Simulation summary

| Compound | Space group | Theory | Remark | Highest phonon wavenumber at q = 0 (without LO–TO splitting) [cm⁻¹] | experiment |
|---|---|---|---|---|---|
| tantalum nickel germanide (TaNi$_{3}$Ge$_{2}$) | P6$_{3}$/mmc, #194 | PET-OMat-S (machine-learned potential) | without LO-TO splitting | 261 | - |
| AgAu$_{3}$In intermetallic | C2/c, #15 | DFT-PBEsol | without LO-TO splitting | 161 | - |
| CdI2-type hafnium disulfide | - | rev-vdW-DF2 | without LO-TO splitting | 328 | highest zone-centre phonon 336 cm⁻¹ (single crystal, Raman scattering) |
| AgReO$_{4}$ (silver perrhenate) | I4$_{1}$cd, #110 | r2SCAN+D3(BJ) | without LO-TO splitting | 984 | AgReO4 (I41/a): highest zone-centre phonon 943 cm⁻¹ (powder, Raman) |
| Hg$_{2}$Mg$_{2}$S$_{3}$Te | P4mm, #99 | PET-OMat-S (machine-learned potential) | without LO-TO splitting | 333 | - |
| GeSiO$_{3}$ | P2/c, #13 | SevenNet-0 (machine-learned potential) | without LO-TO splitting | 1088 | - |
| calcium lanthanum lead oxide (CaLa$_{2}$PbO$_{6}$) | R$\bar{3}$, #148 | MACE-MPA-0 (machine-learned potential) | without LO-TO splitting | 561 | - |
| platinum aluminum gallium arsenide (Pt$_{10}$AlGaAs$_{2}$) | I4/mmm, #139 | HSEsol | without LO-TO splitting | 261 | - |
| Zr$_{3}$SiAs | Cmcm, #63 | DFT-PBEsol | without LO-TO splitting | 348 | - |
| TiTaGe | I4/mmm | SevenNet-0 (machine-learned potential) | without LO-TO splitting | 262 | - |
| Ga2Al4Sb3As3 | P3m1 | DFT-r2SCAN | without LO-TO splitting | 360 | - |
| Ti$_{4}$FeCu$_{3}$ intermetallic | P4/mmm, #123 | SevenNet-0 (machine-learned potential) | doubtful: it relaxed to a cell whose proportions differ from the given one's by over 8%; without LO-TO splitting | 222 | - |